First-principles data

DFT-r2SCAN predicts that Cu2NiSc3 (Cmmm, no. 65) (pressure: 4 GPa) (remark: without LO-TO splitting) has an ω_max(Γ) of 255 1/cm. DFT-HSE06 predicts that GaBAs2 (P-4m2) (at 12 GPa) has a calculated minimum direct band gap of 1.206 eV. DFT-PBEsol gives ordered In2.5Ga0.5S4 (I-4, no. 82) (pressure: 4 GPa) a minimum optical phonon frequency ω_min at the Γ point (imaginary modes negative) of -75.57 1/cm. DFT-r2SCAN gives CuInSe4Sn (I-4, no. 82) (remark: without LO-TO splitting) an ω_max(Γ) of 226 1/cm. DFT-PBEsol gives MgSe6Zn5 (P3m1, no. 156) a minimum optical phonon frequency ω_min at the Γ point (imaginary modes negative) of 28.04 1/cm, a one-third of the trace of the high-frequency dielectric tensor of 6.811, an isotropically averaged refractive index n(λ → ∞) of 2.610 and a Δn (ne − no) of -0.011. PET-MAD-S 1.6 (machine-learned potential) predicts that SrGa2P2 (R-3m) has a cell volume per atom of 22.4 A^3/atom. DFT-r2SCAN gives SrCa3S4 (Cmmm) a ΔEf of -2.45 eV atom⁻¹. DFT-PBEsol gives AuPdSb (P213, no. 198) (remark: without LO-TO splitting) an ω_max(Γ) of 193 1/cm. DFT-HSE06 gives chalcopyrite CuGaSe2 (I-42d) (-0.8% uniaxial strain along [100]) a minimum optical phonon frequency ω_min at the Γ point (imaginary modes negative) of 63.89 1/cm. rev-vdW-DF2 gives Rh2ScZr (Fm-3m, no. 225) (remark: without LO-TO splitting) an ω_max(Γ) of 242 1/cm. DFT-r2SCAN gives Al3PdSr (I4mm, no. 107) (remark: without LO-TO splitting) an ω_max(Γ) of 307 1/cm. DFT (LDA) predicts that Cs2IN3 (P4/mbm, no. 127) (remark: doubtful: it includes the strain energy of another functional's geometry) has a ΔEf of -1.05 eV atom⁻¹. DFT-r2SCAN gives Al7AuCa2 (P-4m2, no. 115) a ρ of 3.776 g cm⁻³, a mean nearest-neighbour distance of 2.730 Å, a unit-cell parameter a of 4.245 Å, a c lattice constant of 11.37 Å and a mean Ca-site bond distance (CN = 16) of 3.406 Å. vdW-DF3-opt2 gives Ga2Ta (P4/mmm, no. 123) a calculated E_gap of 0.00 eV. DFT (LDA) predicts that lead tetrachloride (I-42m, no. 121) has a minimum optical phonon frequency ω_min at the Γ point (imaginary modes negative) of 59.42 1/cm. BEEF-vdW gives C4CaN4PbS4 (C2, no. 5) (remark: doubtful) a harmonic average of the effective mass of holes over crystal directions of 1.603 m_0. DFT-r2SCAN gives lithium hexafluorotantalate (Fm-3m, no. 225) a ΔEf of -3.49 eV atom⁻¹. DFT-r2SCAN predicts that ThSiO4 (I41/amd) has a Voigt–Reuss–Hill shear modulus of 60.99 GPa, a Hill-averaged Young's modulus of 164.3 GPa, an elastic stiffness c11 of 320.4 GPa, an elastic stiffness c12 of 49.02 GPa, an elastic stiffness c13 of 126.5 GPa and an elastic stiffness c33 of 402.2 GPa. DFT-PBEsol predicts that Mg2S3Zn (P-3m1, no. 164) has a cell volume per atom of 16.8 A^3/atom. DFT-HSE06 predicts that ordered GeTe0.25S0.25Se1.5 (P3m1, no. 156) has a density of states N(E) averaged over approximately EF ± 0.4 eV of 0.289 states/eV per atom. DFT-PBEsol gives Cd3ZnTe4 (I-42m) (remark: without LO-TO splitting) an ω_max(Γ) of 174 1/cm. DFT-HSE06 gives CoRhTaZn (I-4m2, no. 119) a calculated E_gap of 0.00 eV. DFT-PBEsol predicts that ordered CaMnSn0.75Ge0.25 (I4mm, no. 107) (at the lattice parameters of Sr4Mn4Sn3Ge) (remark: without LO-TO splitting) has an ω_max(Γ) of 205 1/cm. SCAN predicts that B2CdO6Sr2 (C2/m, no. 12) (remark: doubtful: it includes the strain energy of another functional's geometry) has a ΔEf of -2.77 eV atom⁻¹. DFT-PBEsol gives Ge2Y (I4/mmm, no. 139) a density of states N(E) averaged over approximately EF ± 0.2 eV of 0.374 states/eV per atom and an average Fermi velocity of 7.296 10⁵ m/s. DFT-r2SCAN predicts that AuBa2In3 (Cm, no. 8) has a smallest first-neighbour distance of indium of 2.909 Å and a longest In bond length in the first coordination shell of 3.229 Å. DFT-PBEsol predicts that Ge3NbSiTi (C2, no. 5) has a longitudinal sound speed in the polycrystalline material of 6.451 km s⁻¹, a S-wave velocity of the polycrystalline material of 3.927 km s⁻¹ and an elastic Debye temperature θD of 520.5 K. DFT (LDA) predicts that ordered Hf0.5Zr2.5Rh2Cu (I4mm, no. 107) has a density of states N(E) averaged over approximately EF ± 0.4 eV of 0.865 states/eV per atom. DFT-PBEsol gives orthorhombic perovskite yttrium scandate a minimum optical phonon frequency ω_min at the Γ point (imaginary modes negative) of 91.86 1/cm, a one-third of the trace of the high-frequency dielectric tensor of 4.759 and an isotropically averaged refractive index n(λ → ∞) of 2.181. DFT-r2SCAN gives Y3Zn2CdIn6 (C2/m) a ΔEf of -0.47 eV atom⁻¹. DFT-r2SCAN gives ZrSiO4 (F-43m) (on the lattice of TiSiO4) a calculated minimum direct band gap of 5.504 eV. CAM-B3LYP gives NbO6Pb2Sc (Amm2, no. 38) a calculated minimum direct band gap of 6.747 eV. As measured, NbO6Pb2Sc (alloy, Pm-3m) has a band gap of 3.2 eV (optical absorption edge).